First-principles data

When cubic TiSnO3 (space group Pm-3m, No. 221) (optimized from Pm-3m input geometry) is calculated with AM05 (remark: doubtful: it includes the strain energy of another functional's geometry), the E − E(P4mm) is 88.44 meV per atom.

We ran PBEsol+D3(BJ) on CuAl2O4 (space group Fd-3m) (+1% uniaxial strain along [001]) and found that its magnetic moment per atom is 0.1 μB per atom.

When BiGaSeO6 (space group P312) (on the lattice of BiGaTeO6) is calculated with SCAN+rVV10, the calculated band gap Eg is 1.7 eV.

We ran DFT-r2SCAN on K2SiAs2 (space group Ibam) and found that its calculated minimum vertical band gap is 1.651 eV.

When Cd2Mg2SSe2Te (space group Amm2, No. 38) is calculated with DFT-PBEsol, the me* is 0.14 m₀.

When NbW2MoS8 (space group Pmm2) (+1.2% shear strain between [001] and [100]) is calculated with rev-vdW-DF2, the DOS within ~0.4 eV of EF is 0.297 states/eV per atom, the strain-induced change in total energy is 0.662 meV per atom and the tangential stress is 0.989 GPa.

We ran MVS on V2NiCoSb4 (space group P-3m1, No. 164) ((0001) in-plane biaxial strain of +1.5%) (remark: doubtful: the average over energy may be far from the value at the Fermi level itself, and can even change the other way) and found that its DOS within ~0.2 eV of EF is 0.791 states/eV per atom.

When Sc4YN5 (space group I4/m, No. 87) is calculated with DFT-PBEsol, the volume is 12 Å3/atom.

When PdTe2Br6 (space group P-1, No. 2) is calculated with HSE06+D3(BJ), the calculated minimum vertical band gap is 2.310 eV and the mh* (harmonic average over directions) is 1.333 m₀.

We ran HSE06@PBE on monoclinic AgSbS2 (space group C2/c, No. 15) ((100) in-plane biaxial strain of +1.2%) and found that its calculated band gap Eg is 2.2 eV. In experiments on unstrained AgSbS2 (miargyrite, C2/c), the band gap is 1.7 eV.

When HgCd2Se3 (space group I4/mmm, No. 139) is calculated with DFT (LDA) (remark: doubtful: it includes the strain energy of another functional's geometry), the enthalpy of formation is -0.3 eV per atom.

When Ti5Ga2N3 (space group R-3m) is calculated with DFT-PBEsol, the volume is 12 Å3/atom.

We ran DD-PBE0 on KTaO3 (space group Pm-3m) (-1% biaxial strain in the (110) plane) and found that its calculated minimum vertical band gap is 4.269 eV. Experiment gives unstrained KTaO3 (Pm-3m) a smallest direct gap of 4.15 eV (295 K, spectroscopic ellipsometry).

When InBaTe2F (space group P4/mmm, No. 123) is calculated with DFT-r2SCAN, the volume is 30 Å3/atom.

When C6H2Cl2O4 (space group P21/c) is calculated with DD-r2SCANH, the calculated minimum vertical band gap is 3.387 eV.

We ran r2SCAN+D3(BJ) on SnMoHfS6 (space group Cm, No. 8) and found that its average Mo-site bond length (6 nearest neighbors) is 2.438 Å.

We ran DFT-PBEsol on LuLa5Sb6 (space group C2/m, No. 12) and found that its DOS within ~0.4 eV of EF is 0.211 states/eV per atom.

When InGa5P2As4 (space group Pm) (-1.2% biaxial strain in the (001) plane) is calculated with DFT-HSE06, the lattice constant a is 6.878 Å, the cell length b is 3.964 Å, the c lattice constant is 9.904 Å, the ρ_calc is 5.074 g cm⁻³, the mean nearest-neighbor separation is 2.413 Å and the shortest P nearest-neighbour distance is 2.373 Å.

We ran DFT-HSE06 on ZrBi3LiNa2S8 (space group C2/m, No. 12) and found that its calculated minimum vertical band gap is 2.842 eV.

We ran PET-OMAD-S (machine-learned potential) on ordered AlAs0.4Sb0.6 (space group R-3m, No. 166) and found that its Hill shear modulus is 30.35 GPa, its VRH Young's modulus is 79.12 GPa, its elastic modulus C11 is 108.4 GPa, its elastic modulus C12 is 41.81 GPa, its elastic modulus C13 is 49.95 GPa and its elastic modulus C33 is 104.1 GPa.

When SnOs2Zr (space group Fm-3m, No. 225) is calculated with WC, the mh* (harmonic average over directions) is 0.130 m₀.

We ran DFT (LDA) on RuPb2 (space group P4/mmm) and found that its incompressibility is 78 GPa.

We ran PET-OMat-S+D3(BJ) (machine-learned potential) on C5H12Cl2N4OZn (space group P-1, No. 2) (under 3 GPa) (remark: without LO-TO splitting) and found that its ω_max(Γ) is 3487 cm-1.

We ran WC on Cu3Ti2 (space group I4/mmm, No. 139) ((001) in-plane biaxial strain of +1%) and found that its magnetic moment per atom is 0.1 μB per atom.